Computed values

Within r²SCAN, ZrRuO4 (I41/amd) is found to have a theoretical direct band gap of 1.44 eV.

AlCo4Fe3 (P4/mmm, tetragonal) was studied in r²SCAN, where its magnetization M equals 1.87 μB/atom.

Nb4TiTe2S6 (P-1, triclinic) was studied in r²SCAN, where its modulus of rigidity (G) equals 52 GPa and its Young's modulus equals 128 GPa.

Sc2Ni2O5 (C2, monoclinic) was studied in r²SCAN+U, where its magnetization M equals 0.00 μB/atom.

Mn3ZnO4 (Pmm2, orthorhombic) was studied in r²SCAN+U, where its B0 equals 126 GPa.

Within r²SCAN, LiGaAl3As3Se2 (Imm2) is found to have a cell volume per atom of 22.9 A^3/atom.

Tc3Ca2O8 (C2/m, monoclinic) was studied in HSE, where its cell volume per atom equals 12.9 A^3/atom.

Within r²SCAN, InZnCuNiCo2Ti2 (P4/nmm, tetragonal) is found to have a modulus of rigidity (G) of 72 GPa and a Young's modulus of 186 GPa.

Within HSE, N2S3Cl (Pbca, orthorhombic) is found to have a theoretical direct band gap of 1.84 eV.

Within r²SCAN+rVV10, Ag3GaI4 (Pmna) is found to have a ΔHf of -0.20 eV atom⁻¹.

TaWMn3Ge (P63mc) was studied in r²SCAN, where its ΔHf equals -0.10 eV atom⁻¹.

Within the RPA on formation and cohesion (on r²SCAN's orbitals), rhombohedral Bi2Te3 (R-3m, rhombohedral) is found to have a cohesive energy E_coh from ACFDT-RPA of 2.59 eV atom⁻¹ and a formation energy in the random phase approximation of -0.25 eV atom⁻¹. When Bi2Te3 (R-3m) is measured, the cohesive energy is 2.34 eV per atom (heats of formation) and the formation enthalpy is -79.21 kJ/mol (powder, 298 K, EMF of concentration cells).